Within r2SCAN+D3(BJ), Ga8Te3Se3S2 [Pm, monoclinic] is found to have an a of 6.627 Å, a cell length b of 3.842 Å, a c-axis lattice parameter of 16.29 Å, a mass density of 4.971 g/cm^3, an average nearest-neighbour interatomic distance of 2.450 Å and a cell angle beta (conventional cell) of 90.73 °.

Within PBE+D3, Bi2SbAsSe3Te3 [Pm, monoclinic] (remark: doubtful: it includes the strain energy of another functional's geometry) is found to have a formation energy from the elements of -0.22 eV/atom.

Within HSE06@PBE, zinc-blende boron phosphide is found to have a computed minimum vertical band gap of 4.320 eV. In experiments on BP (F-43m), the smallest direct gap is 4.25 eV (film, photo- and electroreflectance).

Within PET-OMAD-S+D3(BJ) (machine-learned potential), HgZnSSe [P3m1, trigonal] is found to have a K0 of 65 GPa.